barium zirconium titanium oxide BaZrTi₂O₇ [Imma]; rigid-ion Morse (force field) (remark: without LO-TO splitting); top zone-centre optical mode: 1095 cm^-1
indium gallium nitride InGaN₂ [P3m1]; DFT (PBEsol) (remark: without LO-TO splitting); top zone-centre optical mode: 646 cm^-1
B₂PN, 2D slab, biaxial strain ε_∥ = -1.5%; MACE-MPA-0 (machine-learned potential) (remark: doubtful: it relaxed to a cell whose proportions differ from the given one's by over 8%; without LO-TO splitting); top zone-centre optical mode: 991 cm^-1
beryllium bromide BeBr₂ [P3₁21]; SevenNet-l3i5 (machine-learned potential) (remark: without LO-TO splitting); top zone-centre optical mode: 558 cm^-1; vs observed: BeBr2 (Ibam): highest zone-centre phonon 585 cm⁻¹ (powder, Raman spectroscopy)
magnesium hydride MgH₂ [Pnma]; DFT (PBEsol) (remark: without LO-TO splitting); top zone-centre optical mode: 1233 cm^-1
SrNi₂Ag₃ intermetallic [P6/mmm]; DFT (PBEsol) (remark: without LO-TO splitting); top zone-centre optical mode: 242 cm^-1
tetragonal WSi2 [I4/mmm], -1% biaxial strain in the (001) plane; DFT (PBEsol) (remark: without LO-TO splitting); top zone-centre optical mode: 442 cm^-1; vs observed: WSi2 (I4/mmm): highest zone-centre phonon 450 cm⁻¹ (film, Raman scattering)
HgTiO₂Cl₂ [Pmm2]; PBE+D3(BJ) (remark: without LO-TO splitting); top zone-centre optical mode: 468 cm^-1
cadmium hafnium tin oxide Cd₂HfSnO₆ [R3]; DFT (PBE) (remark: without LO-TO splitting); top zone-centre optical mode: 700 cm^-1
Pd₈In₃Bi intermetallic [P6̄m2]; MACE-MPA-0 (machine-learned potential) (remark: without LO-TO splitting); top zone-centre optical mode: 174 cm^-1
wurtzite CuCl [P6₃mc]; PBE+D3(BJ) (remark: without LO-TO splitting); top zone-centre optical mode: 271 cm^-1; vs observed: CuCl (F-43m): highest zone-centre phonon 173 cm⁻¹ (single crystal, 80 K, Raman)
LiCo2Sn [Fm-3m]; DFT (PBEsol) (remark: without LO-TO splitting); top zone-centre optical mode: 438 cm^-1
B1 ZnO; SCAN (remark: without LO-TO splitting); top zone-centre optical mode: 237 cm^-1; vs observed: ZnO (P63mc): highest zone-centre phonon 551.7 cm⁻¹ (single crystal, 10 K, inelastic neutron scattering)
Gd₂SiWO₈ [I4̄]; PET-OMat-S (machine-learned potential) (remark: without LO-TO splitting); top zone-centre optical mode: 859 cm^-1
Ga2TeSe, sheet; CHGNet 0.3.0+D3(BJ) (machine-learned potential) (remark: without LO-TO splitting); top zone-centre optical mode: 212 cm^-1
CaGa2As2 [R-3m], -2% uniaxial strain along [11-20]; DFT (PBE) (remark: without LO-TO splitting); top zone-centre optical mode: 265 cm^-1